crystal, space group, system, functional, remark, result, experiment
BaAl2HfO6 (barium aluminum hafnium oxide), P4/mmm, -, r2SCAN+rVV10, -, computed band gap 2.48 eV, -
In3AlO6 (indium aluminum oxide), R3, -, PBE, -, electron effective mass 0.19 electron masses, -
Ag3Cu3Sn2 intermetallic, Amm2, -, PET-OMat-S (machine-learned potential), -, volume 17.2 Å³ per atom, -
Ba2CuS3 (barium copper sulfide), P-6, at the lattice parameters of Ba2CuSe3, PBE, -, computed band gap 0.00 eV, -
HgZn5Se6 (mercury zinc selenide), Pm, -, LDA, -, hole mass (harmonic mean over directions) 0.163 m_e, -
CoAuCu2Sn4, P2/m, -2% biaxial strain in the (001) plane, PBEsol, -, computed band gap 0.00 eV, -
MgZnO2 (magnesium zinc oxide), P4/mmm, -, PET-OMAD-S (machine-learned potential), -, volume 9.5 Å³ per atom, -
Mo2SeTe3, P-3m1, "P-3m1-ordered, unlike-pair fraction 5%", PET-MAD-S 1.6 (machine-learned potential), doubtful: it includes the strain energy of another functional's geometry, energy relative to the P-3m1 order with 20% unlike pairs 1.997 meV/atom, -
Ga2AlN3 (gallium aluminum nitride), R3, -, GW (G0W0@PBE), -, computed band gap 3.96 eV, "Ga2AlN3 (alloy, P63mc): band gap = 4.09 eV (film, photoluminescence peak)"
Ca2HfPtO6 (calcium hafnium platinum oxide), C2/m, -, PET-OMat-S (machine-learned potential), -, bulk modulus 140 GPa, -
W4S7Se, P3m1, (0001) plane strained biaxially by -0.5%, PBE+D3(BJ), -, "hole mass (harmonic mean over directions) 0.840 m_e; energy relative to the unstrained cell 0.874 meV/atom; mean in-plane stress, positive in tension -1.474 GPa", -
Sc2Ga2As3N, I4/mmm, -, MACE-MPA-0 (machine-learned potential), -, formation energy -0.62 eV per atom, -
Ru2CuAl6 intermetallic, C2/m, shear strain of +1.5% between the [010] and [100] directions, WC+SOC, -, density of states within about 0.2 eV of the Fermi level 0.211 states/eV per atom, -
HgNi2P2O8, Fddd, -, PBE+U, -, "computed gap between filled and empty bands at the mesh's k-points, which can be wider than the band gap (0 if under 0.1 eV) 1.98 eV", -
Zn5Sn intermetallic, R32, pressurized to 5 GPa, LDA, -, computed band gap 0.00 eV, -
HgZn3SeTe3, P3m1, pressurized to 3 GPa, HSE03, -, computed band gap 0.66 eV, -
Te2MoO9, Cmmm, -, SCAN, doubtful: it includes the strain energy of another functional's geometry, formation energy -1.28 eV per atom, -
ZrPt3S4Se4, P3m1, -, PBE+D3(BJ), -, density 7.887 g/cm³; mean distance to the nearest neighbour 2.489 Å; lattice constant a 3.660 Å; lattice constant c 20.34 Å; mean distance from the Pt site to its 6 nearest neighbours 2.457 Å, -
MnCoPdNi intermetallic, Pmm2, (001) plane strained biaxially by -3%, LDA, -, magnetic moment 0.63 μB per atom, -
Fe3CoMnNi, P4mm, +3.6% shear strain between [001] and [110], LDA (VWN), doubtful, magnetic moment 0.66 μB per atom, -
TiNb3O8 (titanium niobium oxide), Immm, -, LDA, -, density of states within about 0.4 eV of the Fermi level 0.521 states/eV per atom, -
9R-BaGeO3, R-3m, -, LDA, -, electron effective mass 0.32 electron masses, -
cubic Laves phase HfW2, -, -, MACE-MPA-0 (machine-learned potential), -, volume 18.5 Å³ per atom, volume = 18.16 Å³/atom (diffraction)
Mg6S5Te, P3m1, -, MACE-MPA-0 (machine-learned potential), without LO-TO splitting, highest zone-center phonon 367 cm⁻¹, -
WMoS2Se2, P-3m1, -, GFN1-xTB (tight binding), doubtful: it relaxed to a cell whose proportions differ from the given one's by over 8%, electron effective mass 0.99 electron masses, -
CdHgS2 (cadmium mercury sulfide), Cm, -0.5% uniaxial deformation along [100], AM05, -, volume 25.4 Å³ per atom, -
CrNbS4, Cmmm, -0.75% biaxial strain in the (001) plane, PBEsol, -, magnetic moment 0.41 μB per atom, -
YScO3 (yttrium scandium oxide), Pnma, (001) plane strained biaxially by +1.5%, MACE-MPA-0 (machine-learned potential), -, "energy relative to the unstrained cell 4.986 meV/atom; mean in-plane stress, positive in tension 4.152 GPa", -
AlB2-type ZrB2, P6/mmm, -, revPBE, -, density of states within about 0.2 eV of the Fermi level 0.105 states/eV per atom, -
LiCaCrF6 (lithium calcium chromium fluoride), P-31c, shear strain of +4.5% between the [1-100] and [0001] directions, PBEsol, -, largest spin moment on one atom 2.348 μB; energy relative to the unstrained cell 3.518 meV/atom; shear stress 2.058 GPa, -
Mg2SnGeO6, R3, -, PBEsol, -, computed band gap 3.15 eV, -
PbSe (lead selenide), P6_3/mmc, -, rev-vdW-DF2, -, density of states within about 0.2 eV of the Fermi level 0.033 states/eV per atom; shear modulus (Hill average) 23.18 GPa; Young's modulus (Hill average) 59.98 GPa; energy relative to the rocksalt structure 53.71 meV/atom; Poisson's ratio (Hill average) 0.294; longitudinal speed of sound in a polycrystal 3.150 km/s, "PbSe (Fm-3m): shear modulus = 25.4 GPa, Young's modulus = 64.3 GPa (polycrystal, PECS sintered, resonant ultrasound spectroscopy), Poisson's ratio = 0.29 (300 K, ultrasonic pulse-echo); PbSe (NaCl type, Fm-3m): longitudinal speed of sound = 3.22 km/s"